DFT results

As measured, FeTe (P63/mmc) has a volume of 17.67 Å³/atom (diffraction). With revPBE, we obtain for tetragonal FeTe (space group P4/nmm) a mean atomic volume of 36.1 Å³/atom.

Calculations on hexagonal La2O3 (space group P-3m1) with optB88-vdW yield a c33 of 133 GPa, a c44 of 62.7 GPa and a c66 of 40.8 GPa.